| Crystal | Space group | Case | experiment | Functional | Remark | Result |
|---|---|---|---|---|---|---|
| MnTe | Fm-3m | - | MnTe (NiAs type, P63/mmc): ordered moment = 5 μB (for Mn) | DFT-PBEsol | not the ground state | D(E) averaged from about 0.2 eV below to about 0.2 eV above EF 0.743 states/eV per atom; average band velocity magnitude at EF 5.184 10⁵ m/s; spin polarization near the Fermi level -37.48 %; maximum site-projected spin moment 3.893 μB |
| MgZn₂PAs | P3m1 | - | - | DFT-PBEsol | - | formation energy from the elements -0.34 eV atom⁻¹ |
| CaLaNi₂O₆ | Fm3̄m | - | - | DFT-PBEsol | - | magnetization M 0.09 μB/atom |
| In2GaN3 | Cm | +2.4% uniaxial strain along [001] | - | DFT-PBE | - | lattice parameter a 12.67 angstrom; unit-cell parameter b 3.427 angstrom; lattice parameter c 8.402 angstrom; calculated density 6.441 g/cm³; mean distance to the closest neighbouring atom 2.064 angstrom; smallest first-neighbour distance of gallium 1.972 angstrom |
| CuCo2CrO4 | C2/m | +1% biaxial strain in the (001) plane | - | DFT (LDA) | - | calculated VBM–CBM gap 0.00 eV |
| Hf₂TiIrSi₄ | Pm | under uniaxial strain of -2.25% in the [010] direction | - | DFT-r2SCAN | - | mean atomic volume 15.5 Å³/atom |
| ZrAs | F4̄3m | - | - | DFT-PBE | doubtful: it includes the strain energy of another functional's geometry | total energy with respect to the P63/mmc structure 717.4 meV atom⁻¹ |
| YTaO₄ | P4̄m2 | - | YTaO4 (M' monoclinic, P2/c): formation enthalpy = -2067 kJ/mol (powder, 298 K, oxide melt solution calorimetry with literature oxide enthalpies) | SevenNet-0 (machine-learned potential) | - | formation energy from the elements -3.06 eV atom⁻¹ |
| HfTaV₄ | R3̄m | biaxially strained by -1.5% in the (112̄0) plane | - | PET-MAD-S 1.6 (machine-learned potential) | - | mean atomic volume 15.4 Å³/atom |
| LaYLu₂O₆ | Pm | under uniaxial strain of +1% in the [100] direction | - | revPBE | - | CBM effective mass 0.62 m0 |
| ordered RuGe₀.₅Si₀.₅ | P2₁ | under uniaxial strain of +1.5% in the [010] direction | - | PET-OMat-S (machine-learned potential) | - | lowest optical-branch frequency at the BZ center (negative for an imaginary mode) 118.9 cm-1 |
| ordered WS₁.₅Se₀.₅ | Cm | - | - | DFT (LDA) | - | calculated VBM–CBM gap 0.74 eV |